Calculated properties

1. MgHgZnTe3 [P3m1, trigonal], biaxial ε∥ = -1.5%, (0001) plane: PBE0@PBE calculated smallest direct gap 1.752 eV
2. Sn2GeSi [P-4m2]: HSE06 calculated smallest direct gap 0.579 eV
3. AlB3N3As [Pmm2, orthorhombic]: HSE06@PBE calculated smallest direct gap 1.776 eV
4. tantalum dioxyfluoride [P4/mmm, tetragonal], +0.75% strain applied along the [110] axis: GW (G0W0@PBE) calculated smallest direct gap 3.893 eV; vs observed: unstrained TaO2F (perovskite-type with empty A site, Pm-3m): band gap 4.1 eV (powder, diffuse reflectance)
5. Sc2ZrGeO7 [Cmc21, orthorhombic]: HSE06 calculated smallest direct gap 3.490 eV
6. hafnium germanate [Pmmn, orthorhombic], in the HfZrO4 lattice: GW (G0W0@PBE) calculated smallest direct gap 1.057 eV
7. Ag2LiScCl6 [Fm-3m, cubic], under 6 GPa pressure: HSE06 calculated smallest direct gap 3.157 eV
8. hafnium silicate [Imm2, orthorhombic], under 7.5 GPa pressure: HSE06 calculated smallest direct gap 6.370 eV